Compound & Symmetry & System & Functional & Remark & Result & observed \\
\hline
La3Cu4Al3In & R3m, no. 160 & - & PET-OMat-S (machine-learned potential) & - & enthalpy of formation -0.31 eV per atom & - \\
Ti4NbMo3C4 & R3m, no. 160 & neutral C monovacancy (next to 2 Mo, 1 Nb and 3 Ti), 24-atom cell & r2SCAN & - & D(E) averaged from about 0.4 eV below to about 0.4 eV above E_F 0.716 states/eV per atom & - \\
VMo3 & Fm-3m, no. 225 & substitutional Ti on the vanadium site, 1 in 8 & r2SCAN & - & D(E) averaged from about 0.4 eV below to about 0.4 eV above E_F 0.532 states/eV per atom & - \\
La2Pd2Pb & P4/mbm, no. 127 & - & r2SCAN & - & cell parameter a 8.038 Å; lattice parameter c 3.918 Å & a = 7.951, c = 3.934 Å (diffraction) \\
Y2ZnGa3 & P3m1 & (11-20) surface, 4.3 Å film & r2SCAN & - & mean nearest-neighbor separation 2.678 Å; distance between the top and bottom atomic planes of the slab 3.134 Å; minimum nearest-neighbour distance 2.535 Å & - \\
(010)-oriented ordered InCl0.6I0.4 surface & C2/m, no. 12 & 4.8 Å film & LDA & - & ionization energy 5.29 eV & - \\
(010)-oriented MnPt6Zn5 surface & Cmmm, no. 65 & 18.1 Å film & HSE06 & not the ground state & D(E) averaged from about 0.2 eV below to about 0.2 eV above E_F 0.209 states/eV per atom; spin polarisation near the Fermi level -8.46 %; largest local magnetic moment (spin contribution) 4.314 μ_B & - \\
hexagonal perovskite Ba3CaRu2O9 & - & - & N12 & not the ground state; doubtful: a missing or small moment may come from starting with too little spin, or none & largest local magnetic moment (spin contribution) 1.195 μ_B & - \\
Zn6SSe5 & Pmm2, no. 25 & substitutional As on the Se site (site 2 of 3), 1 in 10 & r2SCAN & - & cell parameter a 3.946 Å; b lattice parameter 11.97 Å; lattice parameter c 5.625 Å; mean dopant–neighbour distance over the 4 closest atoms 2.403 Å; change in cell volume per atom -0.185 % & - \\
(010)-oriented Cs2PdTe2 surface & Immm, no. 71 & 16.4 Å film & PBEsol & - & electron affinity (EA) 3.38 eV & - \\
In4GaScN6 & Pmm2, no. 25 & - & PBEsol & - & enthalpy of mixing ΔH_mix from the Pmm2 end members Ga5ScN6 and In5ScN6 11.16 meV/atom; direction-averaged hole mass m_h (harmonic mean) 0.241 m0 & - \\
(100)-oriented Zr2PdGe2 surface & P4/mbm, no. 127 & 13.2 Å film & LDA & doubtful: it includes the strain energy of another functional's geometry & surface energy per unit area 2.20 J/m2 & - \\